Calculated properties

Calculations on Sn at the Sb position (site 1 of 2) in Al6Sb4AsP in P2, monoclinic (site fraction 1/8) with PBE+D3(BJ) yield a computed widest gap in the density of states around EF of 0.484 eV and a computed energy separation between the highest filled and lowest empty states of 0.000 eV. With r2SCAN, we obtain for InGaSc2Al4O12 in P-1, triclinic a cell volume per atom of 10.4 Å³/atom. With RPBE, we obtain for neutral interstitial N in fcc copper (27-site supercell) an electronic density of states near the Fermi level (within about 0.4 eV) of 0.296 states/eV per atom. Calculations on Sn at the In position in InGaAsSb in R3m, rhombohedral (site fraction 1/7) with PBE (remark: doubtful) yield a substitutional energy of 0.32 eV. With PBEsol+D3(BJ), we obtain for the (11-20) face of CdZnSSe in P3m1, trigonal (8.2 Å thin film) a conduction band minimum below the vacuum level of 4.19 eV. With PBEsol, we obtain for the (100) surface of CrSnO4 in Cmmm (9.8 Å film) a mean nearest-neighbour distance of 1.900 Å, a geometric slab thickness excluding atomic radii of 9.197 Å and a shortest interatomic distance d_min of 1.817 Å. Calculations on a neutral As vacancy (site 2 of 2) in Na2LiGaAs2 in Cmce, orthorhombic (24-site supercell) with PW91 yield a computed widest gap in the density of states around EF of 0.382 eV and a computed energy separation between the highest filled and lowest empty states of 0.000 eV. Calculations on neutral Mn on the Zn site in spinel zinc manganite (28-site supercell) with PBE+U (remark: not the ground state) yield a total magnetization of the cell of 37 μ_B and a maximum local spin moment of 4.605 μ_B. With r2SCAN, we obtain for Bi at the Sn position in tin monophosphide in P-3m1, trigonal (site fraction 1/18) an electronic density of states near the Fermi level (within about 0.4 eV) of 0.203 states/eV per atom. Calculations on the (010) face of TaWMo in Fmm2, orthorhombic (9.2 Å thin film) with PBE yield an electron work function of 4.65 eV. Calculations on a neutral Sb vacancy (site 2 of 2) in In2Ga4P3Sb3 in Pmm2, orthorhombic (24-site supercell, all Δμ = 0 relative to the elemental phases) with r2SCAN yield an energy of formation of 2.16 eV. With PBEsol, we obtain for neutral Sn on the Li site (site 1 of 6) in Li7Sn2 in Cmmm, orthorhombic (Li-rich environment, 36 atoms per supercell) an energy of formation of 2.70 eV. Calculations on Bi substituting for Se in TaWS2Se2 in P-6m2 (1 in 8) with vdW-DF-cx (remark: doubtful: the cells may differ in a second way, such as a distortion that only some of them made, so their differences needn't come from the stated change) yield an electronic density of states near the Fermi level (within about 0.4 eV) of 0.459 states/eV per atom. Calculations on the (001) face of FeCo2 in I4/mmm, tetragonal (10.6 Å thin film) with PBEsol yield an E_surf of 3.10 J m-2. Calculations on the (110) face of zinc-blende indium phosphide in F-43m, cubic (6.2 Å thin film) with PBE+D4 yield a conduction band minimum below the vacuum level of 4.69 eV. Experimentally, the (110) surface of InP (F-43m) has an electron affinity of 4.4 eV ((110) face, derived from the photoelectric threshold). Calculations on HfZr2TiO8 in I-42m, tetragonal with PBE0 (remark: doubtful: it includes the strain energy of another functional's geometry) yield an excess enthalpy over a mechanical mixture of I-42m Zr3TiO8 and I-42m Hf3TiO8 of 0.190 meV/atom.